Calculated properties

| compound | symmetry | system | measured | theory | remark | result |
|---|---|---|---|---|---|---|
| AlCu | #221 | - | - | HISS | without LO-TO splitting | top zone-centre optical mode 250 cm-1 |
| ordered Mg₀.₅Hg₀.₅Te | #31 | pressure: 2 GPa | - | PET-MAD-S 1.6 (machine-learned potential) | - | lowest ω_opt(Γ) (< 0 if imaginary) 17.30 cm-1 |
| Ba₃S₂Se | #164 | using the Pb₃S₂Se cell parameters | - | r2SCAN meta-GGA | - | average nearest-neighbor distance 3.008 Å; mean bond length between the Ba site and its 6 nearest neighbours 3.021 Å |
| Rb2ScInIBr5 | P1 | - | - | DFT (PBEsol) | - | compression modulus 16 GPa |
| Cu2O | Pn-3m | +2.25% uniaxial strain along [111], other dimensions held | unstrained Cu2O (Pn-3m): band gap = 2.1 eV (direct) | GLLB-SC | - | calculated E_g^dir 1.020 eV |
| TaTiW₆ | #123 | - | - | r2SCAN meta-GGA | - | E_f -0.07 eV/atom |
| InGa3AlN5 | Imm2 | - | - | PET-OMat-S (machine-learned potential) | - | volume per atom 12.3 Å³ per atom |
| Mo₃Si₂V₃ | #155 | - | - | r2SCAN meta-GGA | - | electronic DOS in a window of about ±0.2 eV centered on the Fermi energy 0.392 states/eV per atom |
| Al₇Pt | #12 | - | - | DFT (PBEsol) | - | electronic DOS in a window of about ±0.2 eV centered on the Fermi energy 0.335 states/eV per atom; arithmetic mean of the Voigt and Reuss shear moduli 45.38 GPa; aggregate Young's modulus Y (VRH) 119.7 GPa; Hill-averaged Poisson ratio 0.319; isotropic aggregate V_P 5.752 km s⁻¹; transverse elastic wave velocity in the polycrystal 2.965 km s⁻¹ |
| AlBi₂O₆Sc | #8 | - | - | DFT (PBEsol) | - | volume per atom 13.1 Å³ per atom |
| ordered Ga₀.₂₅Al₀.₇₅N | #166 | - | Ga0.25Al0.75N (alloy, wurtzite, P63mc): band gap = 5.25 eV (film, 300 K, deep-UV photoluminescence) | optB86b-vdW | - | calculated bandgap energy 3.17 eV |
| Ga2NAs | R3m | at 3 GPa | - | DFT (PBEsol) | - | electronic DOS in a window of about ±0.2 eV centered on the Fermi energy 0.137 states/eV per atom; directionally averaged resistivity–mean free path product 44.43 10⁻¹⁶ Ω m²; in-plane ρλ product 34.99 10⁻¹⁶ Ω m² |